At the DFT-r2SCAN level, BeF2 (space group I-42d) shows a volume of 12.5 Å³/atom. In the lab, BeF2 (P6222) shows a volume of 12.43 Å³/atom (diffraction).
According to DFT-r2SCAN, SZn (space group Pmn21) has a volume of 20.0 Å³/atom. Experiment gives SZn (16-layer polytype, P63mc) a volume of 19.78 Å³/atom (diffraction).
At the r2SCAN+U level, NiO2Rb (space group C2/m) shows a volume of 12.9 Å³/atom.
According to DFT-r2SCAN, Cu2HfTe3 (space group C2/m) has a volume of 25.6 Å³/atom. Experiment gives it a volume of 24.42 Å³/atom (diffraction).
At the DFT-r2SCAN level, Pb2GeSiO6 (space group P-1) shows a volume of 14.5 Å³/atom.
According to r2SCAN+D4, ClHO (space group Cc) has a volume of 19.2 Å³/atom.
According to DFT-r2SCAN, Fe2CoSi (space group P-43m) has a volume of 10.9 Å³/atom.
At the r2SCAN+rVV10 level, Al3AsO6 (space group R3) shows a volume of 10.4 Å³/atom.
At the r2SCANh level, Bi2S2Se (space group P-3m1) shows a volume of 28.4 Å³/atom.
According to DFT-PBE, AlCrLi2S4 (space group P-3m1) has a volume of 15.9 Å³/atom.
According to DFT-r2SCAN, Ba2AgAuBi2 (space group Pmmn) has a volume of 33.3 Å³/atom.
According to DFT-r2SCAN, Ga3LaMn (space group I-4m2) has a volume of 20.0 Å³/atom.
According to DFT-HSE06, YAlO3 (space group Pnma) has a volume of 10.1 Å³/atom. As measured, YAlO3 (P63/mmc) has a volume of 12.34 Å³/atom (diffraction).
According to r2SCAN+rVV10, CsIO3 (space group R3m) has a volume of 19.7 Å³/atom. Experiment gives it a volume of 20.37 Å³/atom (296 K, diffraction).
At the DFT-PBE level, CsSbF6 (space group P63mc) shows a volume of 38.0 Å³/atom. Measurements on CsSbF6 (R-3) find a volume of 18.62 Å³/atom (diffraction).
According to DFT-r2SCAN, NaCrGe2O6 (space group C2/c) has a volume of 11.4 Å³/atom. In experiments on NaCrGe2O6 (C2/c), the volume is 11.41 Å³/atom (295 K, diffraction).